crystal; space group; method; formation energy per atom [eV/atom]; expt.
RbP2N3F2; P31m, No. 157; r²SCAN; -1.52; -
BaHSeI; C2/m, No. 12; r²SCAN; -1.38; -
FeAlF6; R-3, No. 148; r2SCAN+U; -3.25; -
Cs2AgAuBr6; I4/mmm, No. 139; r2SCAN+rVV10; -1.08; -
KTlO; C2/m, No. 12; r²SCAN; -1.10; -
Th2SbTe; Fm-3m; r²SCAN; -1.12; -
Mn2Ni2IrGa5; P4/mmm, No. 123; r²SCAN; -0.30; -
CsSrVO4; P21/m, No. 11; GGA-PBE; -2.62; -
ZnNi3GaRuO8; R3m, No. 160; r2SCAN+U; -1.48; -
PaUTiO6; Pc, No. 7; GGA-PBE; -3.26; -
FeZrF6; Immm, No. 71; r2SCAN+U; -3.47; -
Cd2AuI7; I212121, No. 24; GGA-PBE; -0.37; -
Cs2Au2CdAs2; C2/m; r²SCAN; -0.52; -
TiV2Ni4Pt3; Cm, No. 8; r²SCAN; -0.48; -
Fe2Hf3Ta2O13; Cm, No. 8; GGA-PBE; -2.70; -
Co3Ga3Ge; R3m, No. 160; r²SCAN; -0.15; -
Li5Ru4Rh6Si5; I4/mmm, No. 139; r²SCAN; -0.66; -
Sr2FeMoO6 (strontium ferromolybdate); P4/mmm, No. 123; r²SCAN; -2.56; -
BiF3; Pnma; r²SCAN; -2.59; formation enthalpy = -899.6 kJ/mol (solution calorimetry)
LiBa2AgBi2; P-6m2, No. 187; HSE; -0.90; -
MgBe4TeSe4; P21; HSEsol; -0.92; -
Cs2LiLuF6; Fm-3m, No. 225; r²SCAN; -3.57; -
Cs3GeF5; Pm, No. 6; r²SCAN; -2.70; -
BeHPO4·H2O; Cc, No. 9; r²SCAN; -1.92; -